Computed values

Q: What does HSE06 give for ZrTi3O8 (P2/m) (-1% biaxial strain in the (010) plane)?
A: The theoretical band gap is 3.55 eV.

Q: What does LAK give for GaB4P5 (Cm) (+1.2% biaxial strain in the (001) plane)?
A: The theoretical band gap is 0.98 eV.

Q: What does PBEsol give for dibismuth tetroxide (BiO2) (P4_2/mnm, tetragonal) (+3.6% uniaxial strain along [001])?
A: The theoretical band gap is 0.00 eV.
As measured, unstrained BiO2 (C2/c) has an optical gap of 2.0 eV (at an unstated temperature).

Q: What does PBEsol give for InAl2Sb3 (P3m1, trigonal)?
A: The theoretical band gap is 0.50 eV.

Q: What does PBEsol give for a freestanding sheet of molybdenum(IV) selenide (MoSe2)?
A: The theoretical band gap is 0.00 eV.

Task: estimate the LAK result for Cu (Fm-3m) (at 12 GPa).
Answer: theoretical band gap 0.00 eV
Experiment gives Cu (Fm-3m) at ambient pressure a band gap of 0 eV (a metal, no gap).

Task: estimate the r2SCAN+rVV10 result for PbWSe4 (P2/m, monoclinic) (on the lattice of SnWSe4).
Answer: theoretical band gap 0.00 eV

Task: estimate the PBE result for ordered Mg0.5Zn0.5S0.5Se0.5 (P4/mmm, tetragonal).
Answer: theoretical band gap 0.00 eV